Simulation summary

rhombohedral TlPF6 (R-3m, no. 166) (-0.8% biaxial strain parallel to (0001)) was studied in optB88-vdW, where its atomic volume equals 14.6 Å3/atom. Experimentally, unstrained TlPF6 (Pa-3) has a volume of 15.64 Å³/atom (diffraction).
Within LDA, orthorhombic ZrMoSi2 (Pmc21, no. 26) is found to have an atomic volume of 15.3 Å3/atom.
tetragonal SnFCl (P4/nmm, no. 129) was studied in PBEsol, where its atomic volume equals 19.0 Å3/atom. When SnFCl (Pnma) is measured, the volume is 22.59 Å³/atom (diffraction).
Within r2SCANh, trigonal Hg3Be3Se4Te2 (P3m1, no. 156) is found to have an atomic volume of 24.7 Å3/atom.
Within PET-OMAD-S (machine-learned potential), hexagonal Cd2Al (P-62m, no. 189) is found to have an atomic volume of 20.1 Å3/atom.
Within HSE06, trigonal SnSi3O8 (P3, no. 143) is found to have an atomic volume of 17.7 Å3/atom.
Within SevenNet-0 (machine-learned potential), orthorhombic InSnF5 (Immm, no. 71) (-1.5% biaxial strain parallel to (001)) is found to have an atomic volume of 20.4 Å3/atom.
tetragonal ZrTiAg (I4mm, no. 107) (uniaxial [100] strain of -1%) was studied in EAM (force field), where its atomic volume equals 19.6 Å3/atom.
Within PBEsol, orthorhombic ScSF (Pnma, no. 62) is found to have an atomic volume of 15.8 Å3/atom.
Ti6Al3CN2 (C2/m) was studied in HSE06, where its atomic volume equals 13.2 Å3/atom.
tetragonal GeO2 (uniaxial [001] strain of -2%) was studied in SG4, where its atomic volume equals 9.3 Å3/atom. Experimentally, unstrained GeO2 (P42/mnm) has a volume of 9.20 Å³/atom (diffraction).
Pb3S2BrCl (Cm) was studied in PET-OMat-S (machine-learned potential), where its atomic volume equals 33.5 Å3/atom.